{"formula": "LaAu2Zn", "sg": "Cmcm, No. 63", "xc": "r2SCAN", "formation energy from the elements [eV per atom]": -0.7}
{"formula": "NbNiGa", "sg": "P-6m2, No. 187", "xc": "r2SCAN", "real dielectric function ε1(633 nm)": 7.7, "dielectric loss factor ε″ at 633 nm wavelength": 27}
{"formula": "Eu2B5O9(OH)·H2O", "sg": "P1", "xc": "r2SCAN", "formation energy from the elements [eV per atom]": -2.5}
{"formula": "Pd4Cu2Ag3", "sg": "C2/m, No. 12", "xc": "r2SCAN", "ε″ (interband, 3 eV)": 9.8, "ε″ (interband, 5 eV)": 4.8}
{"formula": "La5Ge2As", "sg": "I4/mcm", "xc": "r2SCAN", "EFG tensor eigenvalue Vzz for Ge [×10²¹ V/m²]": 9.73, "η of the EFG at Ge": 0.56, "magnitude of the Ge quadrupole coupling constant [MHz]": 46.1, "highest NQR transition frequency for Ge [MHz]": 7.49, "EFG tensor eigenvalue Vzz for As [×10²¹ V/m²]": 0.51, "η of the EFG at As": 0.00}
{"formula": "Ba2MgRh4Sb3", "sg": "P-4m2", "xc": "r2SCAN", "magnetic moment per atom [μB/atom]": 0.1}
{"formula": "Sc2Si", "sg": "P-62m, No. 189", "xc": "r2SCAN", "real dielectric function ε1(633 nm)": 7.6, "dielectric loss factor ε″ at 633 nm wavelength": 19}
{"formula": "PbSbO2I", "sg": "Cmcm, No. 63", "measured": "PbSbO2I (alloy, I4/mmm): band gap 2.48 eV (UV/Vis diffuse reflectance)", "xc": "r2SCAN + SOC", "r²SCAN bandgap including SOC [eV]": 1.91}